DFT results

SrCoCO2 (space group P4/mmm) was studied in CHGNet 0.3.0 (machine-learned potential), where its average volume per atom equals 11 Å³/atom.

Within PBEsol, Mn6Zn2CSe (space group P4/mmm) is found to have an average volume per atom of 14 Å³/atom.

vacancy-ordered double perovskite Rb2TeCl6 (space group Fm-3m) was studied in PBE, where its average volume per atom equals 32 Å³/atom. Measurements on Rb2TeCl6 (Fm-3m) find a volume of 29.77 Å³/atom (diffraction).

IrPd3Si4 (space group Pm) ([001] axis strained uniaxially by +1.5%) was studied in MACE-MPA-0 (machine-learned potential), where its average volume per atom equals 15 Å³/atom.

Within LDA, Sn4Hf3GeN8 (space group Pm) (biaxially strained by -0.5% in the (100) plane) is found to have an average volume per atom of 15 Å³/atom.

Mg2SnSiN4 (space group I-4) was studied in MACE-MPA-0+D3(BJ) (machine-learned potential), where its average volume per atom equals 12 Å³/atom.

β-InSe was studied in revPBE+D3(BJ), where its average volume per atom equals 29 Å³/atom.

Within MACE-MPA-0 (machine-learned potential), Ag2MgPb (space group P63/mmc) is found to have an average volume per atom of 23 Å³/atom.